Relaxed structures from a DFT study of As on O's site in WO3 (P21/c)

They can include metastable forms and reference structures, such as a clean host or a free molecule. Learned potentials proposed many of the starting structures, and made any amorphous part.

A periodic cell (AsO47W16, charge +7), relaxed in r2SCAN with forces of up to 0.21 eV/Å left:
64
Lattice="0 -10.3897 0 10.5708 0 0.0118 5.0934 -5.1948 7.7434" pbc="T T T"
O 6.706 -3.672 0.03
O 4.186 -1.815 0.015
O 6.634 -8.644 0.08
O 3.892 -6.733 0.138
O 1.204 -3.454 0.068
O 9.265 -1.473 0.175
O 2.464 -10.629 1.513
W 1.495 -9.167 1.583
W 9.305 -6.463 1.637
O 5.024 -10.12 1.653
O 10.347 -5.048 1.71
O 7.592 -10.564 1.752
O 10.267 -9.877 1.786
W 6.438 -8.903 1.798
O 2.39 -5.283 1.83
O 5.056 -4.966 1.754
W 6.567 -4.032 1.755
W 1.253 -3.591 1.796
O 7.714 -5.554 1.877
W 8.978 -11.652 2.008
W 4.128 -11.718 2.072
O 2.853 -2.711 2.144
O 5.442 -7.476 2.23
O 5.553 -2.392 2.203
O 2.758 -7.981 2.264
W 3.722 -6.379 2.26
O 8.109 -2.795 2.293
O 10.711 -2.253 2.296
O 10.626 -7.575 2.501
O 8.301 -8.126 2.566
As 9.772 -8.992 3.387
O 3.948 -11.337 3.835
O 9.17 -10.64 3.812
O 11.557 -9.422 3.85
O 6.588 -4.274 3.844
O 6.356 -9.358 3.904
O 11.734 -4.095 3.872
O 3.784 -6.13 4.001
O 9.892 -8.067 5.014
O 5.006 -13.239 5.481
O 7.689 -12.792 5.465
W 6.696 -3.887 5.54
W 11.65 -14.12 5.58
O 10.202 -13.056 5.639
O 12.902 -12.765 5.564
W 6.314 -8.923 5.602
O 7.482 -7.535 5.596
W 4.001 -11.798 5.691
W 11.927 -9.116 5.7
O 4.77 -7.964 5.682
O 12.749 -7.542 5.688
O 13.28 -10.183 5.862
O 10.554 -5.455 5.894
O 8.022 -5.103 6.04
O 5.271 -10.603 6.08
W 9.159 -6.577 6.072
W 14.387 -6.27 6.081
O 5.323 -5.329 6.065
O 13.164 -4.965 6.137
W 9.048 -11.465 6.203
O 10.539 -10.421 6.199
O 7.806 -10.172 6.163
O 6.494 -13.883 7.655
O 14.35 -12.131 7.691

A periodic cell (AsO119W40, charge +5), relaxed in r2SCAN with forces of up to 0.12 eV/Å left:
160
Lattice="5.0934 -10.3897 7.7434 -10.3788 -5.1948 -7.7494 5.4774 -10.3897 -7.7316" pbc="T T T"
W -3.476 -14.235 -13.773
O -1.006 -16.594 -11.538
O -3.978 -14.629 -11.53
O -2.603 -17.979 -9.899
W 1.541 -14.166 -9.923
O 0 -13.173 -9.887
O -2.59 -12.772 -9.946
O 0.04 -18.433 -9.832
O -5.292 -13.169 -9.834
W -1.033 -21.914 -9.71
W -3.59 -14.208 -9.661
O -7.489 -10.28 -9.613
O -2.212 -20.589 -9.45
O -2.246 -15.394 -9.491
O -4.876 -10.61 -9.456
W -0.951 -16.94 -9.407
O 0.42 -15.772 -9.393
W -1.023 -11.564 -9.359
O -2.239 -10.206 -9.427
O -4.896 -15.76 -9.312
W -6.318 -11.675 -9.298
O 0.478 -10.575 -9.35
O -1.164 -22.562 -7.83
O 1.548 -19.182 -7.755
O -3.758 -8.803 -7.772
O -1.145 -17.204 -7.683
O 1.515 -13.961 -7.748
O -3.749 -13.916 -7.74
O -1.148 -12.011 -7.668
O -6.44 -6.793 -7.668
O -6.446 -12.03 -7.589
O 4.147 -11.923 -7.636
W -1.2 -22.178 -6.117
O -0.096 -20.578 -6.051
O -0.134 -15.376 -6.075
W 1.38 -14.412 -6.058
O -0.096 -10.171 -6.077
W -3.791 -9.172 -6.064
W 1.408 -9.174 -6.072
O 2.606 -20.982 -6.008
W 1.48 -19.563 -6.045
O -2.701 -15.807 -6.046
O 2.575 -15.783 -6.003
O 5.197 -15.356 -6.037
W -3.816 -14.425 -5.981
O -2.686 -10.596 -6.006
O 2.59 -10.558 -5.976
O -5.371 -10.167 -6.045
O -8.021 -5.355 -6.006
O -5.405 -4.973 -6.048
O 5.119 -9.979 -5.826
W 4.107 -11.886 -5.734
O 0.38 -17.974 -5.56
O 5.668 -12.746 -5.615
W -6.372 -11.751 -5.59
O -4.924 -7.589 -5.559
O 0.35 -7.574 -5.552
O 2.945 -23.515 -5.467
O -2.323 -18.378 -5.512
O 2.978 -18.38 -5.529
W -1.149 -17.011 -5.504
W 4.113 -16.948 -5.513
O -2.292 -13.198 -5.513
O 2.998 -13.22 -5.482
O 0.396 -12.77 -5.547
O -4.89 -12.749 -5.51
W -1.149 -11.793 -5.503
O -7.612 -7.982 -5.542
O -2.329 -7.979 -5.532
O 2.949 -7.908 -5.544
W -6.436 -6.611 -5.519
W -1.162 -6.569 -5.506
O 0.259 -23.081 -5.44
As 4.58 -9.412 -4.145
O 1.383 -19.791 -3.906
O -3.858 -14.608 -3.92
O 1.37 -14.621 -3.901
O 6.655 -14.563 -3.888
O 4.187 -11.21 -3.879
O -3.888 -9.435 -3.885
O 1.369 -9.378 -3.911
O -3.905 -4.192 -3.897
O 4.134 -21.686 -3.793
O -1.195 -16.561 -3.812
O 4.085 -16.557 -3.806
O -1.164 -11.369 -3.801
O -6.447 -11.247 -3.824
O -1.202 -6.158 -3.805
O 2.552 -7.585 -2.259
W 1.367 -19.378 -2.198
W 6.65 -19.368 -2.193
O -2.761 -18 -2.187
O 2.506 -17.986 -2.177
O 7.798 -17.976 -2.242
W -3.886 -14.17 -2.202
W 1.402 -14.224 -2.194
W 6.601 -14.162 -2.181
O -5.438 -13.189 -2.215
O -2.765 -12.775 -2.181
O 2.511 -12.793 -2.224
W -3.782 -9.051 -2.179
W 1.35 -8.96 -2.209
O -2.769 -7.585 -2.211
W 1.39 -3.813 -2.19
O -2.774 -2.393 -2.158
O -0.172 -18.383 -2.132
O 5.109 -18.384 -2.139
O -0.164 -13.198 -2.126
O 5.08 -13.167 -2.134
O -0.172 -7.98 -2.129
O -0.159 -2.793 -2.053
O 8.176 -20.585 -1.713
O -5.019 -15.765 -1.666
O 5.551 -15.776 -1.651
O -2.43 -15.39 -1.689
O 2.866 -15.394 -1.686
O -2.389 -10.21 -1.703
O 2.842 -10.199 -1.724
O -2.447 -5 -1.681
W -1.241 -16.793 -1.634
W 4.05 -16.803 -1.636
O 0.258 -15.779 -1.647
W -1.159 -11.651 -1.636
W 4.001 -11.6 -1.596
O -5.016 -10.609 -1.638
O 0.275 -10.559 -1.621
W -1.249 -6.36 -1.63
O 0.264 -5.384 -1.639
O 6.642 -19.144 -0.031
O 1.33 -13.955 -0.014
O 6.643 -14.004 -0.012
O -3.964 -13.911 -0.01
O 1.404 -8.714 -0.014
O 1.406 -3.639 -0.032
O 3.954 -17.196 0.067
O -1.317 -12.008 0.073
O 3.872 -12.001 0.103
O -1.347 -6.795 0.068
O 2.398 -15.768 1.723
O 5.022 -15.379 1.686
W 1.223 -14.4 1.681
W 6.5 -14.327 1.704
O 5.02 -10.152 1.723
O -0.252 -10.13 1.686
W 1.312 -9.083 1.694
W 1.279 -4.02 1.676
O 7.734 -15.75 1.844
O 2.424 -10.539 1.758
O 2.405 -5.416 1.764
O 5.446 -12.75 2.123
O 2.751 -13.16 2.248
O 0.15 -12.766 2.199
W 3.878 -11.778 2.227
W -1.25 -11.635 2.23
O 0.189 -7.556 2.174
O 2.821 -7.954 2.263
O 6.4 -14.541 3.834
O 1.183 -9.408 3.837
O 3.929 -11.391 3.959
W 3.876 -11.572 6.018

A periodic cell (AsO119W40, charge +7), relaxed in r2SCAN with forces of up to 0.10 eV/Å left:
160
Lattice="5.0934 -10.3897 7.7434 -10.3788 -5.1948 -7.7494 5.4774 -10.3897 -7.7316" pbc="T T T"
W -3.407 -14.303 -13.874
As -5.689 -14.187 -12.104
O -0.991 -16.62 -11.587
O -3.93 -14.685 -11.642
O -5.579 -13.335 -10.459
O -2.666 -12.804 -9.958
O 0.037 -18.502 -9.882
O -2.6 -17.974 -9.893
W 1.53 -14.176 -9.942
O -0.021 -13.208 -9.903
W -3.559 -14.334 -9.781
W -1.055 -21.944 -9.727
O -4.907 -10.769 -9.706
O -2.195 -15.399 -9.591
O -7.499 -10.306 -9.558
O -2.214 -20.615 -9.503
W -0.895 -17.023 -9.462
O 0.452 -15.819 -9.458
O -4.902 -15.745 -9.362
W -6.416 -11.719 -9.447
W -1.061 -11.601 -9.381
O -2.281 -10.255 -9.436
O 0.433 -10.585 -9.341
O -3.833 -13.951 -7.853
O -1.158 -22.531 -7.792
O 1.54 -19.239 -7.78
O 1.511 -13.966 -7.756
O -3.813 -8.891 -7.815
O -1.107 -17.219 -7.73
O -6.354 -12.111 -7.735
O -1.161 -12.057 -7.691
O -6.362 -6.8 -7.714
O 4.221 -11.92 -7.597
W -1.184 -22.058 -6.091
O -2.692 -15.83 -6.139
O -0.09 -15.402 -6.07
W -3.814 -14.453 -6.089
W 1.37 -14.373 -6.059
O -2.694 -10.64 -6.053
O 2.574 -10.569 -6.097
O -0.11 -10.184 -6.119
W -3.787 -9.212 -6.099
O -7.982 -5.425 -6.131
O -5.378 -4.959 -6.052
O 2.629 -21.031 -6.044
O -0.052 -20.698 -6.03
W 1.673 -19.496 -6.048
O 2.608 -15.757 -6.009
O -5.382 -10.18 -6.043
O 5.149 -9.882 -5.957
W 1.387 -9.216 -6.034
O 5.219 -15.296 -5.946
W -6.37 -11.788 -5.658
W 4.127 -11.775 -5.676
O -2.299 -18.472 -5.611
O 3.037 -18.382 -5.645
O 0.367 -18.04 -5.609
W -1.146 -17.071 -5.576
O -2.301 -13.24 -5.574
O -4.89 -12.776 -5.6
O 0.394 -12.775 -5.558
O -7.556 -7.981 -5.609
O -2.285 -8.031 -5.613
O -4.867 -7.591 -5.578
W -6.333 -6.569 -5.574
O 2.984 -23.575 -5.496
W 4.168 -16.761 -5.546
O 5.668 -12.666 -5.507
W -1.179 -11.823 -5.538
O 0.428 -7.569 -5.483
W -1.127 -6.618 -5.513
O 3.01 -13.118 -5.441
O 0.275 -23.183 -5.239
O 3.232 -8.128 -5.124
O 1.446 -19.776 -3.966
O -3.873 -14.627 -3.997
O 4.063 -10.705 -3.967
O -1.231 -16.641 -3.88
O 1.426 -14.619 -3.927
O 6.716 -14.55 -3.904
O -6.482 -11.362 -3.88
O -3.83 -9.45 -3.918
O 1.298 -9.485 -3.905
O -3.876 -4.182 -3.915
O 4.118 -21.749 -3.799
O 4.046 -16.579 -3.817
O -1.189 -11.405 -3.841
O -1.239 -6.208 -3.819
W -3.903 -14.205 -2.281
O 2.532 -12.771 -2.271
O 2.393 -7.599 -2.262
W 1.35 -19.422 -2.243
W 6.644 -19.407 -2.164
O -0.19 -18.449 -2.18
O -2.774 -18.048 -2.164
O 2.484 -18.024 -2.152
O 7.794 -18.014 -2.196
W 1.459 -14.256 -2.217
W 6.569 -14.132 -2.203
O -5.442 -13.235 -2.231
O 5.086 -13.097 -2.244
O -2.762 -12.812 -2.248
W -3.735 -9.12 -2.198
W 1.241 -9.015 -2.213
O -0.273 -8.041 -2.154
O -2.803 -7.596 -2.173
W 1.328 -3.811 -2.209
O 5.102 -18.401 -2.143
O -0.144 -13.245 -2.149
O -0.199 -2.812 -2.119
O -2.785 -2.393 -2.132
O -2.436 -15.438 -1.753
W -1.234 -16.813 -1.688
O -5.033 -15.789 -1.708
O 0.265 -15.801 -1.743
O 5.522 -15.767 -1.718
O 2.867 -15.415 -1.7
O -5.019 -10.651 -1.714
O -2.374 -10.255 -1.724
O 0.272 -5.422 -1.698
O -2.436 -4.994 -1.688
O 8.15 -20.608 -1.648
W 4.065 -16.851 -1.647
W -1.165 -11.758 -1.649
W 3.946 -11.544 -1.605
O 0.247 -10.625 -1.619
O 2.787 -10.174 -1.631
W -1.273 -6.37 -1.646
O -3.894 -13.897 -0.087
O 6.647 -19.068 0.039
O 6.599 -14.052 -0.039
O 1.365 -13.978 -0.042
O 1.289 -8.722 -0.02
O 1.317 -3.583 -0.026
O 4.009 -17.211 0.062
O -1.326 -12.08 0.061
O 3.884 -12.009 0.07
O -1.302 -6.751 0.069
O 2.408 -5.402 1.645
O 2.418 -15.8 1.699
O 5.016 -15.404 1.706
W 1.302 -14.4 1.658
W 6.407 -14.248 1.7
O 5.02 -10.184 1.684
O -0.269 -10.149 1.702
W 1.211 -9.028 1.689
W 1.393 -3.929 1.686
O 2.391 -10.55 1.765
O 7.678 -15.932 1.864
O 5.435 -12.757 2.082
O 2.781 -13.183 2.219
O 0.19 -12.772 2.173
W -1.25 -11.703 2.225
W 3.78 -11.685 2.223
O 2.808 -7.972 2.154
O 0.185 -7.535 2.187
O 6.433 -14.552 3.814
O 3.88 -11.371 3.949
O 1.198 -9.412 3.863
W 3.853 -11.588 6.074

A periodic cell (AsO47W16, charge +5), relaxed in r2SCAN with forces of up to 0.23 eV/Å left:
64
Lattice="0 -10.3897 0 10.5708 0 0.0118 5.0934 -5.1948 7.7434" pbc="T T T"
O 3.868 -6.823 0.039
O 9.341 -6.744 0.011
O 2.364 -10.591 1.539
W 1.369 -3.749 1.544
O 7.654 -10.727 1.633
O 4.994 -10.165 1.621
W 6.603 -9.248 1.618
O 7.653 -5.429 1.614
O 4.965 -5.01 1.593
O 10.279 -10.258 1.669
W 6.333 -3.891 1.716
O 2.311 -5.522 1.904
O 8.131 -8.131 2.044
O 10.825 -7.687 1.998
O 5.556 -7.619 2.046
W 8.983 -6.544 2.015
O 10.533 -5.168 1.976
O 2.882 -2.857 1.985
O 10.764 -2.443 1.996
W 3.854 -11.584 2.063
W 3.989 -6.749 2.137
O 5.447 -2.362 2.095
W 11.678 -9.295 2.203
O 2.807 -8.12 2.205
O 8.069 -2.928 2.189
W 9.111 -1.488 2.151
As 11.677 -5.981 3.235
O 6.504 -9.434 3.674
O 6.436 -4.341 3.681
O 9.207 -11.499 3.848
O 3.819 -11.386 3.794
O 3.993 -6.283 3.844
O 9.13 -6.32 3.771
O 11.872 -4.193 3.79
O 11.708 -9.622 3.924
W 6.535 -9.052 5.393
O 7.628 -7.635 5.446
W 6.431 -3.874 5.371
O 4.925 -13.247 5.534
O 7.563 -12.9 5.547
O 12.905 -12.788 5.541
O 10.222 -8.052 5.544
O 4.972 -8.013 5.53
O 12.897 -7.655 5.512
O 10.229 -13.228 5.591
W 11.82 -3.795 5.631
W 11.739 -8.967 5.831
O 5.375 -10.603 5.907
O 7.947 -10.282 5.862
O 10.621 -5.419 5.869
O 13.243 -5.086 5.922
W 14.469 -11.592 6.015
O 13.251 -10.244 6.007
W 14.517 -6.467 6.047
W 9.106 -6.398 5.987
O 7.901 -5.036 6.003
W 9.157 -11.672 6.064
O 10.608 -10.624 6.148
O 5.376 -5.345 6.157
O 11.746 -14.07 7.627
O 6.46 -8.885 7.568
O 11.719 -8.712 7.695
O 14.328 -6.868 7.738
O 9.113 -6.783 7.697

A periodic cell (AsO119W40, charge +5), relaxed in r2SCAN with forces of up to 0.12 eV/Å left:
160
Lattice="5.0934 -10.3897 7.7434 -10.3788 -5.1948 -7.7494 5.4774 -10.3897 -7.7316" pbc="T T T"
W -3.709 -14.47 -13.242
O -1.014 -16.504 -11.566
O -6.351 -11.558 -11.597
O -3.738 -14.759 -11.507
O 0.008 -18.384 -9.91
O -2.589 -17.944 -9.927
W 1.544 -14.19 -9.924
O 0.017 -13.204 -9.856
O -2.608 -12.82 -9.889
O -5.268 -13.224 -9.845
W -3.757 -14.172 -9.6
O -4.846 -10.595 -9.544
O -7.518 -10.172 -9.488
W -1.08 -21.933 -9.403
O -2.215 -20.542 -9.449
W -1.044 -16.793 -9.367
O 0.469 -15.788 -9.385
O -2.223 -15.39 -9.383
W -6.395 -11.571 -9.426
W -1.046 -11.587 -9.359
O -2.232 -10.217 -9.397
O -4.854 -15.795 -9.317
O 1.451 -19.177 -7.776
O -3.813 -8.806 -7.758
O -1.102 -22.252 -7.653
O -1.151 -17.196 -7.665
O 1.536 -13.962 -7.74
O -3.765 -13.879 -7.737
O -1.139 -12.016 -7.653
O -6.408 -11.913 -7.696
O -6.428 -6.797 -7.678
O 4.097 -11.994 -7.647
O -0.108 -15.369 -6.065
W 1.339 -9.205 -6.057
O -7.992 -5.333 -6.073
W 1.494 -19.186 -6.035
O -2.772 -15.758 -6.014
O 2.59 -15.795 -5.997
O 5.213 -15.29 -5.99
W 1.413 -14.4 -6.048
W -4.005 -14.208 -5.962
O -2.736 -10.622 -6.01
O 2.529 -10.621 -6.012
O -0.17 -10.187 -6.014
O -5.404 -10.138 -5.985
O 5.196 -10.149 -6.035
W -3.853 -9.227 -5.997
O 2.492 -21.011 -5.767
O 0.421 -23.192 -5.682
W -1.38 -22.165 -5.623
O 0.123 -20.658 -5.613
O 3.041 -18.356 -5.642
O 0.336 -17.9 -5.597
O -4.94 -12.703 -5.587
O 5.636 -12.71 -5.589
W -6.648 -11.675 -5.556
O 2.969 -8.08 -5.623
O -2.298 -7.996 -5.574
O -7.582 -7.942 -5.571
O -4.917 -7.538 -5.552
O 2.959 -23.597 -5.549
O -2.309 -18.38 -5.518
W -1.382 -16.829 -5.531
W 4.239 -16.773 -5.534
O -2.326 -13.233 -5.521
O 2.973 -13.207 -5.466
O 0.376 -12.772 -5.526
W -1.173 -11.835 -5.493
W 3.998 -11.746 -5.502
O 0.401 -7.573 -5.535
W -1.157 -6.604 -5.52
W -6.368 -6.477 -5.541
As 1.3 -21.522 -4.462
O -3.956 -14.636 -3.962
O 1.346 -14.61 -3.894
O 6.679 -14.531 -3.91
O -3.863 -9.358 -3.936
O 1.379 -9.402 -3.906
O -3.902 -4.211 -3.901
O 4.081 -21.848 -3.787
O 1.52 -19.74 -3.821
O -1.285 -16.491 -3.81
O 4.086 -16.545 -3.805
O -6.566 -11.411 -3.822
O -1.275 -11.437 -3.787
O 4.069 -11.329 -3.803
O -1.215 -6.183 -3.82
W -3.996 -14.248 -2.257
W 6.613 -19.355 -2.177
O 5.09 -18.363 -2.154
O -2.78 -17.96 -2.186
W 1.332 -14.187 -2.193
W 6.631 -14.131 -2.202
O 2.489 -12.789 -2.195
W -3.925 -8.974 -2.213
W 1.321 -9.001 -2.194
O -0.191 -7.99 -2.156
W 1.329 -3.761 -2.217
O -2.771 -2.386 -2.178
O -0.178 -18.346 -2.137
O 7.781 -17.971 -2.096
O 2.495 -17.944 -2.085
O -5.471 -13.219 -2.061
O -0.202 -13.19 -2.106
O 5.091 -13.168 -2.141
O -2.784 -7.589 -2.14
O 2.483 -7.609 -2.123
O -0.177 -2.75 -2.144
W 1.343 -19.294 -1.99
O -2.851 -12.86 -2.031
O -5.024 -10.594 -1.764
O 5.553 -20.981 -1.665
O 8.14 -20.569 -1.66
O 5.586 -15.755 -1.668
O 2.871 -15.372 -1.681
O 0.219 -10.599 -1.678
O -2.453 -10.211 -1.702
O 2.832 -10.203 -1.669
O 0.279 -5.364 -1.691
O -2.411 -4.99 -1.69
W -1.304 -16.746 -1.627
W 4.069 -16.732 -1.626
O 0.226 -15.76 -1.648
O -5.024 -15.737 -1.559
O -2.495 -15.36 -1.587
W -1.287 -11.602 -1.62
W 3.982 -11.599 -1.611
W -1.236 -6.369 -1.648
O 6.522 -19.199 -0.016
O 1.373 -13.943 -0.009
O 6.613 -13.936 -0.022
O 1.258 -8.808 -0.015
O 1.339 -3.526 -0.03
O 4.009 -17.159 0.077
O 3.883 -12.01 0.092
O -1.361 -11.941 0.115
O -1.276 -6.747 0.066
O 2.427 -15.785 1.707
O 5.034 -15.358 1.706
O -0.267 -15.324 1.673
W 1.318 -14.372 1.684
W 6.44 -14.234 1.694
O -0.332 -10.163 1.738
O 4.969 -10.121 1.669
W 1.177 -9.147 1.696
O 2.341 -5.365 1.746
W 1.294 -3.735 1.7
O 7.705 -15.753 1.758
O 2.36 -10.591 1.762
O 5.455 -12.699 2.138
O 2.782 -8.007 2.148
O 0.228 -12.76 2.19
W -1.297 -11.821 2.216
W 3.832 -11.714 2.238
O 0.195 -7.54 2.185
O 2.805 -13.196 2.28
O 6.453 -14.541 3.818
O 1.201 -9.362 3.844
O 3.915 -11.307 3.938
W 3.792 -11.581 6.132

A periodic cell (AsO47W16, charge +5), relaxed in r2SCAN with forces of up to 0.37 eV/Å left:
64
Lattice="0 -10.3897 0 10.5708 0 0.0118 5.0934 -5.1948 7.7434" pbc="T T T"
O 9.346 -6.992 0.056
O 3.953 -6.748 0.053
O 3.979 -1.766 0.072
O 9.323 -1.473 0.088
O 2.357 -10.747 1.487
O 10.332 -5.094 1.487
W 1.334 -9.323 1.618
O 7.559 -5.354 1.572
W 1.184 -3.948 1.573
O 7.621 -10.566 1.698
O 4.904 -10.208 1.66
W 6.418 -9.26 1.708
O 2.418 -5.268 1.655
W 6.362 -3.781 1.703
W 8.878 -6.451 1.828
O 4.98 -4.949 1.807
O 10.246 -10.028 1.892
O 2.465 -7.862 2.099
O 7.957 -7.946 2.115
O 5.305 -7.632 2.146
O 8.037 -2.781 2.071
W 9.202 -11.766 2.213
W 3.853 -6.556 2.173
O 10.719 -2.394 2.206
W 3.82 -11.794 2.289
O 2.727 -2.796 2.313
O 5.426 -2.289 2.312
O 9.489 -6.279 3.583
O 6.413 -9.425 3.771
O 11.916 -9.434 3.829
O 6.597 -4.199 3.811
O 9.056 -11.434 3.923
O 3.736 -6.246 3.89
O 11.611 -4.365 3.868
O 3.794 -11.268 3.966
As 11.304 -6.132 4.119
O 7.606 -7.611 5.426
O 4.894 -13.195 5.475
O 12.836 -12.761 5.521
W 11.743 -9.102 5.547
W 6.381 -9.006 5.486
O 4.908 -8.004 5.541
O 10.228 -8.032 5.471
W 6.444 -3.836 5.519
O 10.141 -13.215 5.579
O 7.567 -12.817 5.646
W 11.685 -14.063 5.749
O 12.903 -7.682 5.697
O 10.671 -5.598 5.774
O 5.34 -5.414 5.935
W 14.476 -11.62 6.034
O 10.62 -10.623 5.996
O 7.921 -10.159 6.049
O 13.183 -5.027 5.998
W 9.041 -11.56 6.084
O 5.373 -10.604 6.079
W 8.993 -6.581 6.133
W 14.377 -6.383 6.102
O 7.997 -5.088 6.074
O 13.248 -10.292 6.181
O 11.594 -14.029 7.649
O 6.402 -8.668 7.641
O 6.285 -14.054 7.68
O 11.501 -8.748 7.724

A periodic cell (AsO119W40, charge +5), relaxed in r2SCAN with forces of up to 0.22 eV/Å left:
160
Lattice="5.0934 -10.3897 7.7434 -10.3788 -5.1948 -7.7494 5.4774 -10.3897 -7.7316" pbc="T T T"
W -3.501 -14.552 -13.818
O -6.058 -11.385 -11.775
O -3.635 -14.571 -11.683
O -0.988 -16.601 -11.58
As -4.238 -11.283 -11.407
O 0.047 -18.415 -9.941
O -2.566 -17.977 -9.915
W -3.731 -14.263 -9.935
W 1.538 -14.22 -9.949
O -5.251 -13.231 -9.947
O 0.027 -13.207 -9.923
O -2.578 -12.825 -9.856
O -4.756 -10.78 -9.732
W -1.058 -21.941 -9.516
O -4.808 -15.82 -9.458
O -7.439 -10.2 -9.518
O -2.185 -20.565 -9.398
W -1.033 -16.809 -9.401
O 0.498 -15.814 -9.432
O -2.191 -15.411 -9.447
W -6.536 -11.741 -9.41
W -1.047 -11.624 -9.378
O -2.222 -10.213 -9.435
O 1.496 -19.134 -7.815
O -3.787 -14.018 -7.788
O 1.476 -13.967 -7.77
O -3.805 -8.842 -7.807
O -1.084 -22.413 -7.69
O -1.096 -17.211 -7.694
O -6.412 -11.98 -7.687
O -1.078 -12.009 -7.668
O 4.198 -11.967 -7.663
O -6.316 -6.859 -7.707
O -7.947 -5.559 -6.196
O 2.67 -20.884 -6.066
O 0.057 -20.748 -6.081
W 1.492 -19.508 -6.11
W -3.86 -14.397 -6.076
W 1.416 -14.342 -6.062
O -2.675 -10.631 -6.068
W 1.435 -9.209 -6.071
O -5.377 -5.02 -6.06
O -2.686 -15.796 -6.028
O 2.62 -15.753 -6.05
O -0.054 -15.405 -6.015
O 5.226 -15.364 -6.024
O 2.636 -10.561 -6.044
O -5.341 -10.175 -5.998
O -0.079 -10.183 -6.031
W -3.802 -9.249 -5.989
W -1.481 -21.968 -5.903
O 5.218 -10.069 -5.919
O 2.733 -23.466 -5.568
O -2.346 -18.4 -5.583
O 0.324 -18.05 -5.561
O -2.299 -13.208 -5.557
O 3.004 -13.171 -5.572
O -4.925 -12.762 -5.576
O 5.7 -12.746 -5.564
O -7.519 -8.043 -5.572
O -2.251 -8.031 -5.615
O 3.054 -7.966 -5.566
O 0.433 -7.547 -5.553
O 2.942 -18.331 -5.535
W -1.193 -16.991 -5.532
W 4.061 -16.866 -5.523
O 0.405 -12.772 -5.514
W -6.47 -11.804 -5.539
W -1.155 -11.822 -5.513
W 4.141 -11.775 -5.508
O -4.805 -7.6 -5.533
W -6.343 -6.666 -5.538
W -1.125 -6.605 -5.541
O 1.335 -19.921 -3.858
O -3.876 -14.601 -3.906
O 1.453 -14.597 -3.907
O 6.707 -14.587 -3.891
O -3.803 -9.431 -3.943
O 1.41 -9.425 -3.922
O -3.869 -4.223 -3.922
O 4.006 -21.795 -3.821
O -1.22 -16.611 -3.821
O 4.07 -16.522 -3.808
O -6.521 -11.386 -3.802
O -1.254 -11.379 -3.82
O 4.054 -11.38 -3.801
O -1.212 -6.2 -3.837
W 6.621 -19.377 -2.189
O 5.098 -18.373 -2.184
O -2.766 -17.976 -2.17
O 2.498 -17.943 -2.202
W -4.01 -14.276 -2.191
W 1.355 -14.194 -2.201
W 6.622 -14.137 -2.199
O -5.466 -13.21 -2.173
O -0.171 -13.203 -2.187
O 5.095 -13.188 -2.182
W 1.223 -9.161 -2.201
W -3.882 -8.977 -2.222
O -0.168 -8.011 -2.199
O -2.751 -7.597 -2.195
O 2.49 -7.621 -2.155
W 1.35 -3.773 -2.223
O -0.166 -2.798 -2.18
O -0.164 -18.424 -2.147
O 7.793 -17.983 -2.131
O -2.802 -12.816 -2.135
O 2.504 -12.778 -2.144
O -2.769 -2.418 -2.145
W 1.391 -19.278 -1.96
O 5.551 -20.989 -1.705
W -1.257 -16.77 -1.653
O -5.007 -15.831 -1.729
O 0.292 -15.807 -1.725
O 2.913 -15.377 -1.672
W -1.379 -11.702 -1.664
O -4.999 -10.618 -1.733
O 0.253 -10.648 -1.73
O -2.407 -10.203 -1.661
O 2.874 -10.16 -1.661
W -1.214 -6.37 -1.659
O 0.327 -5.411 -1.706
O -2.383 -4.998 -1.687
O 8.155 -20.575 -1.643
W 4.106 -16.733 -1.643
O 5.628 -15.78 -1.639
O -2.398 -15.379 -1.642
W 3.993 -11.584 -1.644
O 1.347 -3.606 -0.051
O 6.582 -19.164 -0.026
O 4.007 -17.197 0.046
O -4.005 -14.005 -0.015
O 1.3 -13.991 -0.039
O 6.511 -13.861 -0.021
O 1.232 -8.746 -0.041
O -1.288 -6.801 0.043
O -1.342 -12.046 0.052
O 3.95 -11.975 0.067
O 7.526 -15.752 1.64
O 2.409 -15.807 1.682
O 4.954 -15.302 1.705
W 1.262 -14.43 1.658
W 6.304 -14.094 1.707
O 2.34 -10.533 1.686
O -0.282 -10.205 1.717
O 4.983 -10.15 1.721
W 1.117 -9.053 1.676
O 2.422 -5.399 1.717
W 1.28 -3.967 1.664
O 2.72 -13.155 2.187
O 0.061 -12.852 2.188
O 5.388 -12.637 2.194
W -1.375 -11.785 2.201
W 3.696 -11.629 2.208
O 2.775 -8 2.168
O 0.153 -7.545 2.191
O 6.488 -14.548 3.798
O 1.216 -9.375 3.831
O 3.764 -11.312 3.926
W 3.778 -11.61 6.1
